{"formula": "Rh2CoAl", "sg": "Fm-3m", "case": "(110) surface, 4.2 Å film", "xc": "PBEsol", "density of states within about 0.2 eV of the Fermi level [states/eV per atom]": 1.143, "spin polarisation near the Fermi level [%]": -58.33, "largest spin moment on one atom [μB]": 2.056}
{"formula": "CsK₂CdF₅", "sg": "Immm, #71", "xc": "HISS", "calculated widest gap near the Fermi level [eV]": 7.435, "calculated gap between filled and empty levels [eV]": 7.435}
{"formula": "CaAg₂", "sg": "Imma, #74", "xc": "optB88-vdW", "density of states within about 0.4 eV of the Fermi level [states/eV per atom]": 0.412}
{"formula": "Sc₃MnS₄", "sg": "Pm3̄m, #221", "xc": "PBEsol", "density of states within about 0.4 eV of the Fermi level [states/eV per atom]": 0.471, "spin polarisation near the Fermi level [%]": -31.72, "shear modulus (Hill average) [GPa]": 54.88, "Young's modulus (Hill average) [GPa]": 139.7, "highest zone-centre vibration of the computed cell [cm⁻¹]": 340.5, "largest spin moment on one atom [μB]": 3.917}
{"formula": "CuCrS₂", "sg": "R3m, #160", "xc": "SCAN", "calculated band gap [eV]": 0.7, "experiment": "CuCrS2 (R3m): band gap 0.83 eV (nanostructure, UV-vis-NIR absorption)"}
{"formula": "RhAl₈", "sg": "I4/mmm, #139", "case": "(100) facet, 12.6 Å thin film", "xc": "WC", "density of states within about 0.2 eV of the Fermi level [states/eV per atom]": 0.456}
{"formula": "Ca₃Ag₃AsSb₂", "sg": "P6̄2m, #189", "case": "(101̄0) facet, 6.3 Å thin film", "xc": "PBEsol", "work function [eV]": 3.3}
{"formula": "TiPd₄", "sg": "I4/m, #87", "case": "(110) facet, 8.7 Å thin film", "xc": "HSE06", "remark": "doubtful: it includes the strain energy of another functional's geometry", "surface energy [J/m2]": 1.5}